Fe2AlB2 MAB phase by PBEsol (remark: doubtful: it relaxed to a cell whose proportions differ from the given one's by over 8%) → D(E) averaged from about 0.4 eV below to about 0.4 eV above EF 0.497 states/eV per atom, degree of spin polarisation around EF -6.25 %, maximum spin magnetic moment on a single atom 1.191 μ_B; vs measured: ordered moment 1.22 μB (for Fe, 5 K, SQUID saturation magnetization per Fe atom)
AcAgOSe in P4/nmm, +1.5% biaxial strain in the (110) plane by r²SCAN+D3(BJ) → mean atomic volume 21 A^3/atom
Hf3Co4Zn in R-3m by LDA → net magnetization 0.2 Bohr magnetons per atom
GaAl2P3 in #156, pressurized to 2 GPa by HSE06 → computed Eg 2.2 eV
ThOHBr in R-3m by HSE06+D3(BJ) → mean atomic volume 17 A^3/atom
InGaMo2O8 in P-3m1 by BLYP → ΔEf -2.0 eV per atom
RhNiSb in #129 by HSE06 → D(E) averaged from about 0.2 eV below to about 0.2 eV above EF 0.117 states/eV per atom
Sc4InGeC2 in #187 by LDA (remark: doubtful: it includes the strain energy of another functional's geometry) → ΔEf -0.6 eV per atom
SnPtS4 in #164, uniaxial strain ε = +1.5% along [1-100] by r²SCAN+rVV10 → computed lowest direct band-gap energy E_dir 1.607 eV
LaPdSi in #109 by HSEsol → D(E) averaged from about 0.2 eV below to about 0.2 eV above EF 0.447 states/eV per atom
TaO in #166, constrained to the VO lattice by r2SCAN → D(E) averaged from about 0.2 eV below to about 0.2 eV above EF 0.328 states/eV per atom, Fermi-surface average of vF 10.02 10⁵ m/s
Ca2CuAuZn4Sn2 in #38 by PET-OMAD-S (machine-learned potential) → bulk elastic modulus 64 GPa
2H-WTe2 in #194, uniaxial strain ε = +0.8% along [0001] by r²SCAN+rVV10 → E(ε) − E(0) 0.211 meV per atom, axial stress under uniaxial loading (tensile positive) 0.326 GPa
Pb2Sn4Te3Se3 in #12 by LDA → computed Eg 0.0 eV
TaNbPt3 in #63 by r2SCAN (remark: without LO-TO splitting) → ω_max(Γ) 239 cm^-1
Bi2O2Se in #139, under biaxial strain of +1.5% in the (110) plane by WC → computed Eg 0.4 eV
ordered Ba0.5Ca0.5N2 in #5, (001) biaxial strain, ε∥ = -3%, ε⊥ = 0 by PBEsol → D(E) averaged from about 0.2 eV below to about 0.2 eV above EF 0.438 states/eV per atom, E(ε) − E(0) 12.42 meV per atom, ⟨σ∥⟩ (tension positive) -4.761 GPa
K4CdP2 in #166 by PET-OMAD-S (machine-learned potential) → elastic constant C44 4.89 GPa, VRH Poisson's ratio 0.294, longitudinal sound velocity vl (polycrystalline) 3.460 km s⁻¹, transverse sound velocity vt of the polycrystalline aggregate 1.868 km s⁻¹, Debye temperature (elastic) 189.8 K
InCdBiBr5Cl in #1 by PBEsol → static dielectric constant ε0 15
Zr3B4 in #71, constrained to the Nb3B4 lattice by PET-OMAD-S (machine-learned potential) (remark: without LO-TO splitting) → ω_max(Γ) 818 cm^-1
Sn3TeSe8 in #166 by r²SCAN+D3(BJ)-ATM (remark: doubtful: the gap is so narrow that the bands may be crossed or inverted) → computed Eg 0.1 eV
Ti2TaC2 in #15 by MACE-MPA-0 (machine-learned potential) → Hill shear modulus 123.4 GPa, E_VRH 308.1 GPa, VRH Poisson's ratio 0.249, longitudinal sound velocity vl (polycrystalline) 6.743 km s⁻¹, transverse sound velocity vt of the polycrystalline aggregate 3.899 km s⁻¹, Debye temperature (elastic) 558.1 K
Zr3Zn2In in #123 by MACE-MPA-0 (machine-learned potential) → ΔEf -0.3 eV per atom
ZnP2 in #194 by HSE06 → computed Eg 0.0 eV; vs measured: ZnP2 (β): band gap 1.6 eV (single crystal, direct, forbidden transition, E perpendicular to c, optical absorption)